DFT results

Calculations on B1 Co2 Sc1 Si1 (I4mm) with PBEsol yield a lowest zone-center optical phonon frequency (negative if imaginary) of 215.4 cm⁻¹, an e-ph resistivity at 300 K (I ∥ ab) of 13.60 μΩ cm, a ρ$_{ph}$(300 K) along c of 6.384 μΩ cm, a λ$_e$-ph of 0.213 and an electron mean free path (EMFP) at 300 K of 11.47 nm.
With B1WC, we obtain for Ba3V2O8 (R-3m) (at 12 GPa) a computed minimum vertical band gap of 5.576 eV. Experimentally, Ba3V2O8 (rhombohedral, R-3m) at ambient pressure has an optical gap of 4.0 eV (fundamental absorption boundary, optical absorption).
With HSE06, we obtain for Au1 Co1 Sr4 (P4/mmm) a C$_{13}$ of 7.92 GPa, a C$_{33}$ of 45.31 GPa, a C$_{44}$ of 1.63 GPa, a largest atomic spin magnetic moment of 2.049 μB and a Poisson's ratio (Voigt–Reuss–Hill average) of 0.371.
Calculations on ordered GaP$_{0.5}$As$_{0.5}$ (P3m1) ((0001) in-plane biaxial strain of +1%) with GLLB-SC yield a computed bandgap energy of 1.40 eV. Experimentally, unstrained GaP0.5As0.5 (alloy, F-43m) has a band gap of 2.0 eV (300 K).
With r2SCAN, we obtain for Ag1 Sc1 Se1 Te1 (R$\bar{3}$m) an enthalpy of formation of -1.04 eV atom⁻¹.
With rev-vdW-DF2, we obtain for C1 Ge2 Pb2 Si1 (P3m1) a D(E) averaged from about 0.4 eV below to about 0.4 eV above E$_F$ of 0.185 states/eV per atom.
With r²SCAN+D3(BJ), we obtain for F1 H1 O1 (P2$_1$2$_1$2$_1$) (under 3 GPa pressure) a computed minimum vertical band gap of 4.265 eV.
Calculations on ordered K$_{0.75}$Rb$_{0.25}$MgBi (I4mm) with r2SCAN (remark: doubtful) yield a hole effective mass m$_h$* harmonically averaged over directions of 0.479 m_0.
Calculations on KAgCdS2 (P2/c) with r²SCAN+rVV10 (remark: doubtful: it includes the strain energy of another functional's geometry) yield an enthalpy of formation of -0.82 eV atom⁻¹.
Calculations on Co4 Nb1 Ni1 (F$\bar{4}$3m) with r2SCAN yield a mass density of 8.938 g/cc, a mean nearest-neighbour distance of 2.468 angstrom, a cell parameter a of 6.603 angstrom and an average Ni-site bond length (16 nearest neighbors) of 2.768 angstrom.
Calculations on Cs1 Li1 S2 Zn1 (I$\bar{4}$m2) with PBEsol yield a volume per atom of 22.2 Å3/atom.
With PBEsol, we obtain for Cd1 Pb1 Se4 Sn2 (P2/m) (+1.6% equibiaxial strain in (001), other strain components zero) a computed bandgap energy of 0.00 eV.